AlNbO4 (Cmc21) was studied in MACE-MPA-0 (machine-learned potential), where its volume equals 12.5 Å3/atom.
Experimentally, MoIr (Pmma) has a volume of 14.64 Å³/atom (diffraction). MoIr (P-6m2) was studied in PBEsol, where its volume equals 14.5 Å3/atom.
When HfSiO4 (I41/amd) is measured, the volume is 10.73 Å³/atom (diffraction). Within PET-OMat-S (machine-learned potential), HfSiO4 (I41/amd) is found to have a volume of 11.0 Å3/atom.
Within PBE, Sc4AlN5 (C2/m) is found to have a volume of 10.9 Å3/atom.
As measured, YN (Fm-3m) has a volume of 14.50 Å³/atom (diffraction). Within LDA, rock-salt YN (Fm-3m) is found to have a volume of 14.0 Å3/atom.
Experiment gives CuTaS3 (Pnma) a volume of 19.80 Å³/atom (diffraction). CuTaS3 (Pnma) was studied in PBEsol, where its volume equals 19.1 Å3/atom.
Within MACE-MPA-0 (machine-learned potential), In3AlP4 (Cm) is found to have a volume of 25.1 Å3/atom.
Within PBEsol, Pb2SSe (P4/mmm) is found to have a volume of 27.1 Å3/atom.
In experiments on NiSb (P63/mmc), the volume is 17.22 Å³/atom (diffraction). NiAs-type NiSb was studied in PBEsol, where its volume equals 16.8 Å3/atom.
Sc3InGa2N6 (P3m1) was studied in PBEsol, where its volume equals 13.4 Å3/atom.
Within MACE-MPA-0+D3(BJ) (machine-learned potential), Al6As3Sb2P (Cm) is found to have a volume of 23.9 Å3/atom.
TiWTe8 (P422) was studied in SevenNet-0 (machine-learned potential), where its volume equals 29.8 Å3/atom.
Within PBEsol, PdPt3Se4S4 (P-1) is found to have a volume of 21.3 Å3/atom.
Within PET-OMat-S (machine-learned potential), CoWP (Pnma) is found to have a volume of 12.2 Å3/atom.
Within PBEsol, Cs3RbCl4 (Im-3m) is found to have a volume of 32.8 Å3/atom.
When NaPF6 (Fm-3m) is measured, the volume is 13.79 Å³/atom (diffraction). Within PBEsol, NaPF6 (Fm-3m) is found to have a volume of 14.9 Å3/atom.
Experiment gives TaSi2 (P6422) a volume of 14.47 Å³/atom (diffraction). Within PET-OMAD-S (machine-learned potential), TaSi2 (I4/mmm) is found to have a volume of 14.4 Å3/atom.
Within PBEsol, NbCrC (P4/nmm) is found to have a volume of 11.3 Å3/atom.
CaZn5B2N6 (I4/mmm) was studied in MACE-MPA-0 (machine-learned potential), where its volume equals 11.6 Å3/atom.
Within PBE, VMoCoNi3 (C2) is found to have a volume of 11.9 Å3/atom.
Al5Cu2Ni3 (C2/m) was studied in PBE, where its volume equals 13.4 Å3/atom.
HfGeZr2O8 (P-42m) was studied in SevenNet-0 (machine-learned potential), where its volume equals 11.1 Å3/atom.
Measurements on ZrN (Fm-3m) find a volume of 11.99 Å³/atom (diffraction). rock-salt ZrN was studied in PBE, where its volume equals 12.1 Å3/atom.
Al5In3P4As4 (P1) was studied in PBE, where its volume equals 24.1 Å3/atom.
Experiment gives GaS (P63/mmc) a volume of 21.57 Å³/atom (diffraction). Within revPBE+D3(BJ), β-GaS (P63/mmc) is found to have a volume of 20.8 Å3/atom.
Li2TaVO6 (R3) was studied in LDA, where its volume equals 9.6 Å3/atom.
Within PBE, La4BiSb (I4mm) is found to have a volume of 33.7 Å3/atom.
Ni2AuSn (Fm-3m) was studied in PBEsol, where its volume equals 14.2 Å3/atom.
Experiment gives NaLiCO3 (P1) a volume of 10.78 Å³/atom (295 K, diffraction). NaLiCO3 (C2/m) was studied in PBE, where its volume equals 11.5 Å3/atom.
ScCu3In2O6 (C2/m) was studied in PET-MAD-S 1.6 (machine-learned potential), where its volume equals 13.4 Å3/atom.
Ge5Si2C5 (Pm) was studied in PBE+D3(BJ), where its volume equals 13.3 Å3/atom.
In experiments on Ca2ZnN2 (I4/mmm), the volume is 16.26 Å³/atom (diffraction). Within optB88-vdW, Ca2ZnN2 (I4/mmm) is found to have a volume of 16.2 Å3/atom.